hafnium dioxide (HfO2) in #29, (100)-oriented surface, film thickness 13.2 Å by DFT (LDA) -> conduction band minimum below the vacuum level 3.29 eV; vs expt.: HfO2 (phase not stated): electron affinity 2.7 eV
Pb2 S1 Se1 in #31, (100)-oriented surface, film thickness 4.3 Å by DFT-HSE06 -> computed band gap 2.26 eV; vs expt.: bulk PbS0.5Se0.5 (alloy, Fm-3m): band gap 0.33 eV (300 K)
F6 Sn1 Zr1 in #13, two-dimensional (2D) nanosheet, number of layers: 2 by DFT (LDA) -> conduction-band effective mass 0.87 m0
Ge1 Si3 in #31, neutral germanium vacancy (V_Ge), +1.5% biaxial (001) strain, 32-atom supercell, Si-rich conditions by PET-OMat-S (machine-learned potential) -> defect formation enthalpy ΔH_f 3.69 eV
Sc2AlN3 in C2/m by LAK -> conduction-band effective mass 0.37 m0
BeI2 in C2/c, Li substituting for Be, 1 in 10 by PET-OMat-S+D3(BJ) (machine-learned potential) (remark: doubtful: it relaxed to a cell whose proportions differ from the given one's by over 8%) -> substitution energy -0.73 eV
Al2 Ca3 Ga1 Sb1 in #44, (100)-oriented surface, film thickness 8.6 Å by DFT (LDA) -> D(E) averaged from about 0.2 eV below to about 0.2 eV above E_F 0.424 states/eV per atom
Cu2 Li2 Se1 Te1 in #99, neutral tellurium antisite on the selenium site (Te_Se), 24-site supercell by DFT-PBEsol -> computed largest energy gap near the Fermi level 0.517 eV, computed gap between the highest occupied and lowest unoccupied levels 0.517 eV